{"compound": "Pr5Si4", "space_group": "P4_12_12", "method": "r²SCAN", "average volume per atom [Å³/atom]": 27.1, "measured": "volume = 25.97 Å³/atom (diffraction)"}
{"compound": "Nd2US5", "space_group": "Pnma", "method": "r²SCAN", "average volume per atom [Å³/atom]": 22.9}
{"compound": "Ni2ZrIn", "space_group": "Pmma", "method": "r²SCAN", "average volume per atom [Å³/atom]": 16.2}
{"compound": "La2MgRhO6", "space_group": "P-1", "method": "r²SCAN", "average volume per atom [Å³/atom]": 12.2, "measured": "La2MgRhO6 (P21/c): volume = 12.37 Å³/atom (diffraction)"}
{"compound": "RbNaTl2Cl8", "space_group": "I-4", "method": "r2SCAN+rVV10", "average volume per atom [Å³/atom]": 28.8}
{"compound": "CaAgAl3", "space_group": "I4mm", "method": "r²SCAN", "average volume per atom [Å³/atom]": 20.4}
{"compound": "C22H36N4O8", "space_group": "P-1", "method": "r2SCAN+rVV10", "average volume per atom [Å³/atom]": 8.2}
{"compound": "Sc6MgAg5", "space_group": "Immm", "method": "r²SCAN", "average volume per atom [Å³/atom]": 20.3}